Crystal, Symmetry, System, Method, Remark, Atomic volume [Å³ per atom], expt.
AuSnSb, P4/nmm, -, DFT-PBEsol, -, 25.3, -
Mg2Ga, P-62c, at 8 GPa, PET-OMat-S (machine-learned potential), doubtful, 17.6, Mg2Ga (P-62c) at ambient pressure: volume = 20.15 Å³/atom (diffraction)
Pd8AgAu, P2/m, -, DFT (r2SCAN), -, 15.4, -
AgCuNiSn, Pmmm, -, DFT (r2SCAN), -, 15.0, -
Zn3S2Se, P63mc, -, Stillinger-Weber (force field), -, 20.9, -
Si2Ge3C, Cm, -, SevenNet-0 (machine-learned potential), doubtful: it relaxed to a cell whose proportions differ from the given one's by over 8%, 17.2, -
B19 MoRh, -, +1.2% uniaxial strain along [100], PET-MAD-S 1.6 (machine-learned potential), -, 14.6, -
Cr8Os, I4/mmm, -, DFT (r2SCAN), -, 11.6, -